## MgZrPd₂ (space group P6₃/mmc)
PBEsol results
ΔH_f: -0.65 eV/atom

## ZnIrF6 (space group R-3)
BEEF-vdW results
remark: doubtful: it includes the strain energy of another functional's geometry
ΔH_f: -1.83 eV/atom

## Ru₄RhNi (space group P3m1), at 7.5 GPa
PET-OMat-S (machine-learned potential) results
volume: 13.1 Å3/atom

## YCoNi₃Sn₆ (space group Cm), -1% biaxial strain in the (001) plane
TM results
DOS near E_F (about ±0.4 eV): 0.561 states/eV per atom

## Ni₃Au (space group P6₃/mmc)
r²SCAN+rVV10 results
volume: 12.2 Å3/atom

## TaGeW₂Si₂ (space group Amm2), at 20 GPa
WC results
DOS near E_F (about ±0.2 eV): 0.539 states/eV per atom

## RbK₂Cu₃P₂ (space group R3̄m)
r2SCAN results
volume: 23.7 Å3/atom

## Tl₃WO₃F₃ (space group R3)
BEEF-vdW results
electron effective mass m*: 0.89 m0

## TaCoSe5 (space group Cmcm), +2.25% uniaxial strain along [100]
r²SCAN+rVV10 results
DOS near E_F (about ±0.4 eV): 0.600 states/eV per atom
strain-induced change in total energy: 3.641 meV/atom
uniaxial stress (+ tensile, − compressive): 2.538 GPa

## Ca₂H₃Br (space group P3̄m1), -0.8% uniaxial strain along [0001]
PBEsol results
strain-induced change in total energy: 0.239 meV/atom
uniaxial stress (+ tensile, − compressive): -0.666 GPa

## Cu₃Si₂GeP₆ (space group C2)
r2SCAN results
DOS near E_F (about ±0.4 eV): 0.317 states/eV per atom

## Cd4Mg2SeTe5 (space group Cm)
revPBE0 results
calculated E_gap: 2.56 eV

## C6H3I3 (space group P212121), at 6 GPa
HSE06+D3 results
lattice parameter along the a axis: 3.883 angstrom
unit-cell edge length b: 13.20 angstrom
c: 13.49 angstrom
ρ: 4.378 g/cm3
nearest-neighbor distance averaged over all atoms: 1.400 angstrom
smallest first-neighbour distance of carbon: 1.079 angstrom
experiment: C6H3I3 (P212121): a = 4.329, b = 14.224, c = 14.515 Å (161 K, diffraction, on the paper's own axes)

## Co₆Sn₅Al (space group Cmmm), +3.6% biaxial strain in the (010) plane, other dimensions held
HSE06 results
DOS near E_F (about ±0.4 eV): 0.296 states/eV per atom
degree of spin polarisation around E_F: -5.25 %
largest single-site spin moment (m_max): 1.305 μ_B

## SnGeS3 (space group P-31m)
r2SCAN results
DOS near E_F (about ±0.2 eV): 0.431 states/eV per atom

## WCu₃ (space group P4/mmm)
PBEsol+SOC results
calculated E_gap: 0.00 eV

## B2 indium phosphide
r2SCAN results
ρ: 6.024 g/cm3
nearest-neighbor distance averaged over all atoms: 2.966 angstrom
lattice parameter along the a axis: 3.425 angstrom
mean bond length between the P site and its 8 nearest neighbours: 2.966 angstrom
experiment: InP (cubic -43m, F-43m): density = 4787 kg/m³, or 4.787 g/cm³

## C₆H₁₈AlCl₃N₂ (space group Pnma)
HSE06+D3 results
remark: doubtful
reciprocal of the direction-averaged inverse hole effective mass: 2.882 m0

## zircon-type hafnium silicate
GAM results
volume: 10.9 Å3/atom
experiment: volume = 10.73 Å³/atom (diffraction)

## W₃Se₄ (space group R3̄)
r2SCAN results
volume: 22.1 Å3/atom

## Ru₂NiSn (space group P4/mmm)
HSE06 results
remark: without LO-TO splitting
highest-frequency Γ mode without LO–TO splitting: 277 cm⁻¹

## RhNi₂Cu₂Al₅ (space group P4mm), -1% biaxial strain in the (001) plane
r²SCAN+SOC results
DOS near E_F (about ±0.2 eV): 0.319 states/eV per atom
avg. in-plane stress (+ = tension): -1.895 GPa

## Rb2Sc2As2S (space group I4/mmm)
HSE06 results
DOS near E_F (about ±0.2 eV): 0.147 states/eV per atom

## Mo₂As₂P (space group Amm2)
PBEsol results
volume: 16.6 Å3/atom